Computed values

formula, symmetry, case, theory, remark, result, measured
Co2PtNiSi4, Pm, "Al substituting for Si (site 1 of 4), 12.5% Al", PBEsol, -, average DOS within approximately ±0.4 eV of the Fermi level 0.347 states/eV per atom, -
TiHfMgO₅, C2/m, -, HSEsol, -, calculated electronic band gap 4.50 eV, -
SnPb, R-3m, -, PBE, -, average DOS within approximately ±0.2 eV of the Fermi level 0.524 states/eV per atom; avg. Fermi velocity vF 13.31 10⁵ m/s, -
PdAgCuIn, P3m1, "(11-20) surface, 6.1 Å film", PBE, -, surface energy per unit area 0.73 J/m2, -
Mn2NiZn, P4/mmm, -, PET-OMat-S (machine-learned potential), -, lowest q = 0 optical phonon frequency ν_opt (minus sign if imaginary) 152.3 cm⁻¹, -
ordered SrHf₀.₅Ti₀.₅O₃, Fm-3m, -, SevenNet-l3i5 (machine-learned potential), doubtful: the cell and its end members may not have kept one structure, "energy of mixing ΔE_mix (reference states: SrTiO₃ and SrHfO₃, both in space group Pm-3m) 5.924 meV per atom", -
WNbS₄, R3m, "neutral vacant tungsten site (Va_{W}), periodic cell with 24 atoms", PBE+D3(BJ), -, average outward movement of the atoms coordinating the defect site 0.037 Å; largest displacement of a host atom 0.087 Å, -
TiP-type ZrAs, -, "(11-20) face, d_slab = 7.6 Å", LDA, -, workfunction 4.34 eV, -
AlGa₂As₃, Cm, "neutral vacant aluminum site (Va_{Al}), periodic cell with 30 atoms", PBEsol, -, total spin moment ms of the cell 0.977 μ_B; maximum spin magnetic moment on a single atom 0.111 μ_B, -
Ga₃N₂P, P3m1, "neutral gallium on the nitrogen site (Ga_{N}) (site 3 of 4), periodic cell with 36 atoms", r²SCAN, doubtful, average DOS within approximately ±0.4 eV of the Fermi level 0.187 states/eV per atom, -
TaW, Pm-3m, "(110) surface, 4.6 Å film", PBE, -, average DOS within approximately ±0.2 eV of the Fermi level 1.315 states/eV per atom, -
NaLiTa2O6, R3, "neutral Ta vacancy (site 1 of 2), 40-atom cell, from the pure elements", PET-OMat-S (machine-learned potential), -, ΔEf 17.03 eV, -
Ag, C2/m, "platinum at a substitutional site (Pt_{Ag}), Pt doping level: 6.25%", PBE, -, average DOS within approximately ±0.4 eV of the Fermi level 0.284 states/eV per atom, -
InGaTe2, R-3m, "neutral In interstitial, 28-atom cell", PBEsol, -, average DOS within approximately ±0.4 eV of the Fermi level 0.435 states/eV per atom, -
wurtzite InAs, P63mc, "(10-10) surface, 11.3 Å film", RPBE, -, calculated electronic band gap 0.66 eV, "InAs (wurtzite, P63mc): band gap = 0.48 eV (nanostructure, 10 K, polarized photocurrent spectroscopy)"
ordered Si₀.₅Ge₁.₅N₂O, P1, -, MACE-MPA-0 (machine-learned potential), -, isotropic aggregate VS 3.912 km s⁻¹; Debye temperature from elastic constants 539.2 K, -
ZrSiO4, C2, "Ga substituting for Si, 25% Ga", PBE, -, total spin moment ms of the cell 1 μ_B; maximum spin magnetic moment on a single atom 0.396 μ_B, -
In4Ga2TeSe5, Cm, "sheet, 2 layers", r²SCAN+D3(BJ), -, cleavage energy 0.26 J/m2, -
NbGaS₂Se₂, Pm, -, r²SCAN+D3(BJ), -, "lattice parameter a 5.922 Å; b 3.529 Å; c-axis length 6.490 Å; D_calc 4.726 g/cc; ⟨dNN⟩ 2.399 Å; ∠(a, c) of the conventional cell 94.69 deg", -
GeSiO4, Cmmm, "N substituting for O (next to 2 Ge and 1 Si), 1 in 16", r²SCAN, -, total spin moment ms of the cell 1 μ_B; maximum spin magnetic moment on a single atom 0.612 μ_B, -
AlGaInN₃, P2₁, "(100) face, d_slab = 9.8 Å", PBE0@PBE, -, IP 6.61 eV, -
Pt₃SrBa₂Sb₃, R32, "(10-10) face, d_slab = 6.8 Å", optB88-vdW, -, average DOS within approximately ±0.2 eV of the Fermi level 0.411 states/eV per atom, -
In3Ga3S2Se4, Cm, -, HSE06@PBE, -, calculated minimum direct energy gap 1.450 eV, -
ZrSSe, P3m1, -, PBE+D3(BJ), -, lattice parameter a 3.681 Å; c-axis length 5.868 Å; D_calc 4.878 g/cc; ⟨dNN⟩ 2.595 Å; average spacing between adjacent layers 5.867 Å, -
ZrO2, P42/nmc, "(100) surface, 5.4 Å film", LDA, -, IP 5.32 eV, -
Ga₂Ca, P6₃/mmc, "(10-10) face, d_slab = 7.7 Å", PBEsol, doubtful, average DOS within approximately ±0.2 eV of the Fermi level 0.729 states/eV per atom, -
Ag₃Au, C2/m, "(001) face, d_slab = 14.7 Å", LDA, -, surface energy per unit area 1.33 J/m2, -
NiCoGeSi, P2₁, "(100) face, d_slab = 13.5 Å", PBEsol, -, workfunction 4.68 eV, -
alpha-W, -, "(111) face, d_slab = 6.4 Å", PBEsol, -, workfunction 4.17 eV, "work function = 4.47 eV (single crystal, (111) face, clean surface)"
Ge₃CSi₁₂, I-4m2, -, PBEsol, -, "average DOS within approximately ±0.4 eV of the Fermi level 0.104 states/eV per atom; energy of mixing ΔE_mix (reference states: GeSi₃ and CSi₃, both in space group P-4m2) 63.75 meV per atom", -
CoFe₂Mn, P4mm, -, PBE, -, volume per atom 11.4 Å³/atom, -
Cd4Hg2SeSTe4, C2, -, PET-MAD-S 1.6 (machine-learned potential), -, formation energy per atom -0.48 eV atom⁻¹, -